Simulation summary

Sc$_2$W$_5$B$_7$(021) slab [Cmcm] / r2SCAN / surface energy γ: 3.2 J/m²
MgSc$_8$(SH)$_6$Se$_2$S$_8$(001) slab [C2] / r2SCAN / surface energy γ: 0.4 J/m²
Ag$_8$MnGa$_7$O$_8$S$_8$ [P1] / r2SCAN / volume per atom: 19 Å³ per atom
MgAgIn [F-43m], (210) surface / r2SCAN / surface energy γ: 0.7 J/m²
Y3Zr2Sn2Bi [Cmcm] / r2SCAN (remark: the magnetic order is undecided) / magnetization M: 0.0 μB per atom
Sc$_3$ZrN$_4$ [I4/mmm] / r2SCAN / shear modulus G: 176 GPa / Young's modulus: 421 GPa
Sn$_3$Si(001) slab [I$\bar{4}$2d] / r2SCAN (remark: on (001), N next to Si, H to Sn) / E$_{ads}$(dissociated NH$_3$, adjacent fragments, r2SCAN): -1.38 eV
BeGa2O4 [Pnma] / r2SCAN+rVV10 / mass per unit volume: 5.63 g/cc / decomposition energy (negative if stable): 1 meV/atom / cohesion energy: 5.45 eV/atom
Zn$_2$InAsSe$_2$(100) slab [Imm2] / r2SCAN+rVV10 / surface energy γ: 0.6 J/m²
TaNi$_2$Pd [P2$_1$/m] / r2SCAN / decomposition energy (negative if stable): 56 meV/atom / total DOS at the Fermi energy: 0.49 per eV per atom
chalcopyrite cadmium silicon phosphide / G0W0 from r2SCAN / bandgap calculated with G0W0: 2.17 eV; vs lab value: band gap = 2.2 eV
LaPrNi$_8$Ru$_2$(001) slab [Pmma] / r2SCAN / surface energy γ: 1.8 J/m²
trigonal Ni₂SnRe₂TeO₁₄ [P3] / r2SCAN+U+rVV10 / theoretical band-gap energy: 3.4 eV
BaTiSi3O9 [P-6c2] / HSE06 / theoretical band-gap energy: 5.0 eV
Sr$_5$O$_4$ [P4/nmm] / r2SCAN+rVV10 / shear modulus G: 42 GPa / Young's modulus: 103 GPa
MgZnTeSe [P3m1] / HSE06 / volume per atom: 28 Å³ per atom
BaCaLuSi$_2$O$_2$N$_2$F$_5$ [I$\bar{4}$] / r2SCAN / formation energy: -3.1 eV/atom
Zn$_2$PtO$_4$(103) slab [P4$_1$22] / r2SCAN (remark: may be polar) / surface energy γ: 1.7 J/m²
SnP$_2$S$_6$(0001) slab [R3] / HSE06, as a correction to r2SCAN+rVV10 / HSE06 ionization potential of the most stable surface: 6.85 eV / HSE06 electron affinity: 4.55 eV
NaHf2N3 [P-3m1] / PBEsol / formation energy: -1.5 eV/atom
Ni$_4$Cu$_{20}$Be$_{22}$PbSn [Amm2] / r2SCAN / maximum local moment m$_{max}$: 0.18 μB / μ$_{0M}$: 0.02 T / absolute DOS spin polarization at E$_F$: 4 %
monoclinic Bi₂BeTaVO₉(010) slab [Cm] / r2SCAN+rVV10 / VBM depth below vacuum (semi-local functional): 9.44 eV / electron affinity χ from a semilocal functional: 7.90 eV
Be$_5$TiN$_4$ [Pmmn] / r2SCAN / mass per unit volume: 3.43 g/cc / cohesion energy: 5.48 eV/atom
GaAl$_{15}$C$_4$O$_{16}$ [Pm] / r2SCAN / volume per atom: 12 Å³ per atom